Computed values

Al$_{3}$CoZr$_{2}$ (space group R-3m, No. 166) by PBE → volume 16.6 Å³/atom
Rh$_{8}$Y (space group I4/mmm, No. 139) by PBE → volume 15.3 Å³/atom
BaO$_{3}$Te (space group P2$_{1}$/m, No. 11) by r2SCAN+D3 → volume 18.4 Å³/atom; vs experiment: volume = 18.76 Å³/atom (diffraction)
AlNa$_{3}$S$_{3}$ (space group C2, No. 5) by r2SCAN+rVV10 → volume 22.3 Å³/atom; vs experiment: AlNa3S3 (P21/c): volume = 22.22 Å³/atom (diffraction)
CuHfLiP$_{2}$ (space group P3m1, No. 156) by r²SCAN → volume 15.6 Å³/atom
F$_{2}$LiO$_{2}$V (space group P2$_{1}$, No. 4) by r2SCAN+U → volume 10.4 Å³/atom
AsH$_{2}$Li (space group P-42$_{1}$m, No. 113) by r²SCAN → volume 15.2 Å³/atom
Ba$_{3}$CdSn$_{2}$ (space group P-3m1, No. 164) by r²SCAN → volume 38.0 Å³/atom
Ba2LuInSe5 (space group Cmc21) by r2SCAN+rVV10 → volume 29.3 Å³/atom
MgO$_{5}$V$_{2}$ (space group Cmcm, No. 63) by r2SCAN+U+rVV10 → volume 12.5 Å³/atom
Ba$_{2}$CCl$_{2}$N$_{2}$ (space group C2/m, No. 12) by r2SCAN+rVV10 → volume 24.4 Å³/atom
Cs$_{3}$F$_{11}$Zr$_{2}$ (space group I4/mmm, No. 139) by r²SCAN → volume 22.3 Å³/atom